{"compound": "inverse perovskite Ca₃SnO", "method": "DFT-PBEsol", "cell volume per atom [Å³ per atom]": 21.8, "experiment": "volume = 22.59 Å³/atom (diffraction)"}
{"compound": "tetragonal Fe₅Ir₄", "space_group": "I4/mmm", "method": "vdW-DF", "remark": "not the ground state", "magnetic moment per atom [μB/atom]": 1.40}
{"compound": "tetragonal BaGaAlS₄", "space_group": "P4/nbm", "method": "PET-OMAD-S+D3(BJ) (machine-learned potential)", "bulk elastic modulus [GPa]": 37}
{"compound": "tetragonal Pt₂Pd₃", "space_group": "I4/mmm", "system": "neutral Pt monovacancy, 25-site supercell, μ_Pd at the Pd-rich limit", "method": "rev-vdW-DF2", "remark": "doubtful: it includes the strain energy of another functional's geometry", "defect formation energy [eV]": 1.21}
{"compound": "monoclinic MgBeCd₂Te₄ (010)", "space_group": "Cm", "system": "t_film = 8.8 Å", "method": "DFT-PBEsol", "valence band maximum below the vacuum level [eV]": 5.46}
{"compound": "hexagonal Mn₃Al₁₀", "space_group": "P6₃/mmc", "system": "Si atom occupying an Al lattice site (13-fold site), site fraction 1/20", "method": "N12", "density of states N(E) averaged over approximately EF ± 0.4 eV [states/eV per atom]": 0.550, "spin polarization near the Fermi level [%]": 7.62, "net spin magnetic moment per cell [Bohr magnetons]": 5.557, "highest spin magnetic moment among all atomic sites [Bohr magnetons]": 1.119}
{"compound": "monoclinic ordered Sc₀.₂₅In₀.₅Al₀.₂₅N", "space_group": "Pm", "method": "r2SCANh", "calculated E_gap [eV]": 2.27}
{"compound": "monoclinic Hf₂ZrTaS₈", "space_group": "P2/m", "system": "La atom occupying a Hf lattice site (site 1 of 2), site fraction 1/4", "method": "PET-OMAD-S (machine-learned potential)", "remark": "doubtful: it includes the strain energy of another functional's geometry", "substitution energy E_sub [eV]": 1.80}
{"compound": "monoclinic CaCuAuSiSe₄", "space_group": "C2", "method": "PBEsol+D3(BJ)", "remark": "doubtful: it relaxed to a cell whose proportions differ from the given one's by over 8%", "cell volume per atom [Å³ per atom]": 21.2}
{"compound": "CuPdBiSe3", "space_group": "P212121", "system": "(010) surface, 7.9 Å film", "method": "PET-MAD-S 1.6 (machine-learned potential)", "surface formation energy [J m⁻²]": 0.54}
{"compound": "Ti4AlN3", "space_group": "P63/mmc", "system": "P substituting for N (site 2 of 2), 4.17% P", "method": "DFT-PBEsol", "calculated highest occupied to lowest unoccupied eigenvalue gap [eV]": 0.000}
{"compound": "cubic Mg₄Pt₄Zn₃In", "space_group": "P4̄3m", "method": "PBEsol+SOC", "remark": "doubtful: it includes the strain energy of another functional's geometry", "formation energy [eV atom⁻¹]": -0.42}
{"compound": "AgBF5", "space_group": "P4/n", "method": "DFT-r2SCAN", "formation energy [eV atom⁻¹]": -2.31}
{"compound": "tetragonal Rh₅Pt₂ (100)", "space_group": "I4/mmm", "system": "t_film = 4.0 Å", "method": "DFT-r2SCAN", "mean nearest-neighbour distance [Å]": 2.550, "extent of the slab's atomic coordinates along the surface normal [Å]": 2.772, "shortest nearest-neighbor distance [Å]": 2.394}
{"compound": "Ni4Cu3Al", "space_group": "Pmm2", "method": "DFT-HSE06", "density of states N(E) averaged over approximately EF ± 0.4 eV [states/eV per atom]": 0.467}
{"compound": "trigonal In₄N₂PAs", "space_group": "P3m1", "method": "DFT-r2SCAN", "a-axis length [Å]": 3.875, "lattice parameter c [Å]": 12.82}
{"compound": "monoclinic HfSe₃", "space_group": "P2₁/m", "system": "Ce atom occupying a Hf lattice site, site fraction 1/8", "method": "TM", "remark": "doubtful: it includes the strain energy of another functional's geometry", "substitution energy E_sub [eV]": -0.66}
{"compound": "orthorhombic AgCuIn₂Bi₂", "space_group": "F222", "system": "neutral Bi-on-Ag antisite defect, periodic cell with 36 atoms", "method": "rev-vdW-DF2", "density of states N(E) averaged over approximately EF ± 0.4 eV [states/eV per atom]": 0.381}
{"compound": "PtCu2Al", "space_group": "F-43m", "method": "MACE-MPA-0 (machine-learned potential)", "lowest zone-center optical phonon frequency (negative if imaginary) [cm-1]": 113.1}
{"compound": "Sr5SSe4", "space_group": "I4/mmm", "system": "(100) surface, 4.4 Å film", "method": "HISS", "calculated Eg (direct) [eV]": 3.497}
{"compound": "MgAcReO6", "space_group": "P312", "system": "(11-20) surface, 5.2 Å film", "method": "TASK", "conduction band minimum below the vacuum level [eV]": 4.15}
{"compound": "monoclinic Lu₂Ge₂O₇", "space_group": "C2/m", "system": "N atom occupying an O lattice site (site 3 of 3), site fraction 1/21", "method": "DFT-PBEsol", "net spin magnetic moment per cell [Bohr magnetons]": 1, "highest spin magnetic moment among all atomic sites [Bohr magnetons]": 0.612}
{"compound": "tetragonal AgHg₂AlSe₄", "space_group": "I4̄2m", "method": "DFT-PBEsol", "GH [GPa]": 16.11, "E_VRH [GPa]": 44.09, "C11 [GPa]": 70.44, "C12 [GPa]": 50.01, "C13 [GPa]": 49.55, "C33 [GPa]": 65.34}
{"compound": "monoclinic Cu₂ZnSiS₃Se (010)", "space_group": "Cm", "system": "t_film = 7.4 Å", "method": "DFT-r2SCAN", "conduction band minimum below the vacuum level [eV]": 3.73}
{"compound": "TiAlNb2C4", "space_group": "P-1", "system": "neutral Al-on-Nb antisite, 32-atom cell", "method": "DFT-HSE06", "density of states N(E) averaged over approximately EF ± 0.4 eV [states/eV per atom]": 0.143}
{"compound": "monoclinic Ir₇NiSnGe₃", "space_group": "Cm", "method": "DFT-HSE06", "density of states N(E) averaged over approximately EF ± 0.4 eV [states/eV per atom]": 0.395}
{"compound": "ScRhAs", "space_group": "Pnma", "system": "(001) surface, 15.0 Å film", "method": "vdW-DF-C09", "E_vac − EF [eV]": 3.13}
{"compound": "monoclinic Ca₂LaRuO₆", "space_group": "Pc", "system": "Cl atom occupying an O lattice site (site 4 of 6), site fraction 1/24", "method": "DFT-HSE06", "remark": "not the ground state", "calculated highest occupied to lowest unoccupied eigenvalue gap [eV]": 1.215, "net spin magnetic moment per cell [Bohr magnetons]": 11, "highest spin magnetic moment among all atomic sites [Bohr magnetons]": 1.889}
{"compound": "orthorhombic MnPdCoNi₅", "space_group": "Amm2", "method": "DFT-r2SCAN", "mean nearest-neighbour (NN) distance of cobalt for a coordination number of 12 [Å]": 2.535}
{"compound": "orthorhombic Zr₃AlN", "space_group": "Cmcm", "system": "Sc atom occupying a Zr lattice site (15-fold site), site fraction 1/18", "method": "DFT-r2SCAN", "density of states N(E) averaged over approximately EF ± 0.4 eV [states/eV per atom]": 0.563}
{"compound": "hexagonal perovskite RbCoCl₃ (112̄0)", "system": "t_film = 10.4 Å", "method": "DFT-HSE06", "remark": "doubtful: the cell's symmetry or starting geometry may have kept it from a lower structure", "conduction band minimum below the vacuum level [eV]": 3.48}
{"compound": "rhombohedral Ti₄VC₂N₃", "space_group": "R3m", "system": "Pb atom occupying a Ti lattice site (site 1 of 4), site fraction 1/16", "method": "optB88-vdW", "remark": "doubtful: it includes the strain energy of another functional's geometry", "substitution energy E_sub [eV]": 9.82}